wurtzite ZnO (P63mc): calculated and measured properties

### Highest zone-center phonon (calculated without LO-TO splitting)
| source | value | notes |
|---|---|---|
| LDA | 554 cm⁻¹ | calculated |
| BLYP+D3(BJ) | 554.9 cm⁻¹ | calculated |
| HSE | 549 cm⁻¹ | calculated |
| PBE0 | 552 cm⁻¹ | calculated |
| MACE-MPA-0 (machine-learned potential) | 503.9 cm⁻¹ | calculated |
| RPBE | 492 cm⁻¹ | calculated |
| BLYP | 498 cm⁻¹ | calculated |
| r²SCAN | 544 cm⁻¹ | calculated |
| PBEsol+U | 546.5 cm⁻¹ | calculated |
| GGA-PBEsol | 532.2 cm⁻¹ | calculated |
| SevenNet-0 (machine-learned potential) | 515 cm⁻¹ | calculated |
| SevenNet-l3i5 (machine-learned potential) | 511.6 cm⁻¹ | calculated |
| revTPSS | 523 cm⁻¹ | calculated |
| revPBE | 496 cm⁻¹ | calculated |
| measured | 551.7 cm⁻¹ | single crystal, 10 K, inelastic neutron scattering |
| measured | 552 cm⁻¹ | the silent B1 mode, at 10 K, by inelastic neutron scattering, on a single crystal |

### Electron mass
| source | value | notes |
|---|---|---|
| PW91 | 0.156 m_e | calculated |
| GLLB-SC | 0.236 m_e | calculated |
| LDA | 0.149 m_e | calculated |
| AM05 | 0.145 m_e | calculated |
| r²SCAN | 0.189 m_e | calculated |
| r²SCAN, without spin-orbit coupling, over all directions | 0.21 m_e | calculated |
| GGA-PBE | 0.133 m_e | calculated |
| TPSS | 0.134 m_e | calculated |
| HSE06 with spin-orbit coupling where it matters, over all directions | 0.25 m_e | calculated |
| GGA-PBEsol | 0.129 m_e | calculated |
| HSE | 0.242 m_e | calculated |
| PBE+U | 0.208 m_e | calculated |
| r²SCAN+D3(BJ)-ATM | 0.192 m_e | calculated |
| PBEsol+U | 0.173 m_e | calculated |
| measured | 0.24 m_e | 298 K |
| measured | 0.27 m_e | wurtzite |
| measured | 0.3 m_e | - |

### Pressure slope of the gap
| source | value | notes |
|---|---|---|
| r²SCAN | 10 meV/GPa | calculated |
| measured | 25 meV/GPa | wurtzite, direct gap |
| measured | 23.6 meV/GPa | wurtzite, powder, A-exciton ground state, micron-size particles, optical absorption |
| measured | 24.7 meV/GPa | - |
| measured | 23.5 meV/GPa | - |

### Debye temperature
| source | value | notes |
|---|---|---|
| SCAN | 420 K | calculated |
| vdW-DF3-opt2 | 393 K | calculated |
| GGA-PBE | 397.6 K | calculated |
| optB88-vdW | 395 K | calculated |
| MS2 | 397 K | calculated |
| PBE0 | 422 K | calculated |
| LDA | 391.1 K | calculated |
| MACE-MPA-0+D3(BJ) (machine-learned potential) | 386.7 K | calculated |
| HSE | 421.8 K | calculated |
| BLYP | 418 K | calculated |
| PET-OMat-S+D3(BJ) (machine-learned potential) | 407.1 K | calculated |
| rVV10 | 393 K | calculated |
| r²SCAN0 | 420 K | calculated |
| PET-MAD-S 1.6 (machine-learned potential) | 395.2 K | calculated |
| measured | 415 K | - |
| measured | 440 K | calorimetric, adiabatic calorimetry below 20 K |

### Lattice constant c
| source | value | notes |
|---|---|---|
| LDA | 5.153 Å | calculated |
| GGA-PBEsol | 5.217 Å | calculated |
| PBE+D3 | 5.255 Å | calculated |
| r²SCANh | 5.195 Å | calculated |
| PBE+D3(BJ) | 5.256 Å | calculated |
| optB86b-vdW | 5.254 Å | calculated |
| HSE | 5.222 Å | calculated |
| rVV10 | 5.318 Å | calculated |
| BLYP | 5.358 Å | calculated |
| vdW-DF-cx | 5.233 Å | calculated |
| PBE0 | 5.221 Å | calculated |
| BEEF-vdW | 5.329 Å | calculated |
| r²SCAN | 5.215 Å | calculated |
| revTPSS | 5.24 Å | calculated |
| measured | 5.213 Å | wurtzite, 298 K |
| measured | 5.2 Å | wurtzite |

### Poisson's ratio
| source | value | notes |
|---|---|---|
| MACE-MPA-0 (machine-learned potential) | 0.361 | calculated |
| r²SCAN+D4 | 0.377 | calculated |
| vdW-DF-cx | 0.374 | calculated |
| BEEF-vdW | 0.344 | calculated |
| B3LYP | 0.338 | calculated |
| r²SCAN | 0.372 | calculated |
| GGA-PBEsol | 0.372 | calculated |
| vdW-DF2 | 0.335 | calculated |
| GGA-PBE | 0.357 | calculated |
| HSE06+D3 | 0.368 | calculated |
| HSE | 0.354 | calculated |
| LDA | 0.382 | calculated |
| PBE0 | 0.355 | calculated |
| HSEsol | 0.366 | calculated |
| measured | 0.348 | ceramic, 298 K, 1.8% porosity |
| measured | 0.34 | - |
| measured | 0.358 | hexagonal, polycrystal, 293 K |
| measured | 0.35 | wurtzite, single crystal, average computed from measured stiffnesses |

### Lattice constant a
| source | value | notes |
|---|---|---|
| RPBE | 3.318 Å | calculated |
| r²SCAN+rVV10 | 3.226 Å | calculated |
| GGA-PBE | 3.282 Å | calculated |
| revPBE+D3 | 3.256 Å | calculated |
| optB88-vdW | 3.262 Å | calculated |
| LDA | 3.187 Å | calculated |
| r²SCAN | 3.238 Å | calculated |
| r²SCAN+D3 | 3.225 Å | calculated |
| r²SCANh | 3.231 Å | calculated |
| PBE0 | 3.248 Å | calculated |
| HSE | 3.25 Å | calculated |
| revTPSS | 3.26 Å | calculated |
| GGA-PBEsol | 3.232 Å | calculated |
| PBE+D3(BJ) | 3.255 Å | calculated |
| measured | 3.249 Å | hexagonal |
| measured | 3.252 Å | - |